formula, symmetry, system, functional, remark, valence band maximum below the vacuum level [eV], measured
periclase (MgO), -, "(001)-oriented surface, 6.3 Å thick film", PW91, -, 5.32, MgO (Fm-3m): ionisation energy 6.7 eV (MIES)
Ba₂AgSb, #225, "(110)-oriented surface, 11.6 Å thick film", DFT-LDA, -, 3.05, -
TlSbPBr, #160, "(11-20)-oriented surface, 6.0 Å thick film", GGA-PBEsol, -, 4.58, -
lonsdaleite (C), P63/mmc, "(10-10) surface, 4.3 Å film, hydrogen-capped", PBE+D3(BJ), -, 3.56, -
BaScO₂I, #63, "(100)-oriented surface, 12.1 Å thick film", HSEsol, -, 7.07, -
baddeleyite-type HfO₂, -, "(010)-oriented surface, 5.2 Å thick film", GGA-PBEsol, doubtful: the cell's symmetry or starting geometry may have kept it from a lower structure, 3.86, -
Cs₂Ga₂Br₃Cl₃, #42, "(110)-oriented surface, 11.3 Å thick film", HSE06 hybrid DFT, -, 6.04, -
Hf4CP4, I4/mmm, "(100) surface, 9.1 Å film", GGA-PBEsol, -, 4.51, -
In₅NAs₄, #160, "(11-20)-oriented surface, 4.2 Å thick film", DFT-LDA, -, 5.37, -
monoclinic ZrO₂, -, "(001)-oriented surface, 10.4 Å thick film", RPBE, -, 6.61, -
SnGeS₃, #14, "2D sheet, 2 monolayers", r2SCAN meta-GGA, -, 5.71, -
LiScTe4, P21/c, "(001) surface, 7.0 Å film", GGA-PBE, -, 4.78, -
GeSi₃, #31, "(010)-oriented surface, 7.8 Å film with H-terminated surfaces", HSE06@PBE, -, 5.10, -
Ge₂SSe, #26, "2D sheet, 3 monolayers", rev-vdW-DF2, doubtful, 4.64, "Ge2SSe (alloy, Pnma): ionisation energy 5.6 eV (XPS)"
B₂PSb, #156, "(11-20)-oriented surface, 8.7 Å thick film", GGA-PBEsol, -, 4.91, -
wurtzite ZnSe, P63mc, "(10-10) surface, 6.9 Å film", HSE06@PBE, -, 6.34, ZnSe (phase not stated): ionisation energy 6.82 eV (photothreshold)
MoSeTe, -, 2D sheet, GGA-PBEsol, doubtful, 4.90, -
diamond cubic Si, Fd-3m, "(001) surface, 13.7 Å film, hydrogen-capped", r2SCAN meta-GGA, -, 5.08, -
InSe, -, sheet, r2SCAN meta-GGA, -, 5.66, -
2H-LiNbS2, P63/mmc, "(11-20) surface, 8.4 Å film", GGA-PBEsol, -, 4.17, -
alpha-AgGaO2, R-3m, "(11-20) surface, 4.5 Å film", r2SCAN meta-GGA, -, 5.43, -
PbS, -, "(001) surface slab, ca. 15 Å thick", PBEsol+U, -, 4.18, -
ScSb₃Se₂Te₄, #6, "2D sheet, 1 ML", PBE+D3(BJ), doubtful, 5.25, -
Ga₂AlAs₃, #44, "(010)-oriented surface, 12.2 Å thick film", revTPSS, -, 5.15, -
Sb₂S₃, #12, "2D sheet, 2 monolayers", rVV10, -, 5.99, -
ZrPtS₂Se₂, #6, "2D sheet, 1 ML", r²SCAN+D3(BJ), doubtful, 5.71, -
GeCSi₆, #8, "(010)-oriented surface, 9.1 Å thick film", r2SCAN meta-GGA, -, 5.04, -
HgInAlO4, R3m, "(11-20) surface, 5.0 Å film", GGA-PBE, -, 6.74, -
MoS₂, -, "neutral sulfur-on-molybdenum antisite defect (S_Mo) in a sheet, 36-site supercell", HSE06 hybrid DFT, -, 5.87, -
SnGeSTe, Cm, "(010) surface, 8.4 Å film", rSCAN, -, 4.97, -
AlSb, -, "(110) surface slab, ≈9 Å thick, Sb → As substitution at the outermost Sb sites", r2SCAN meta-GGA, -, 5.24, -
BiSbSeTe₂, #160, "2D sheet, 3 monolayers", RPBE+D3, doubtful, 4.72, -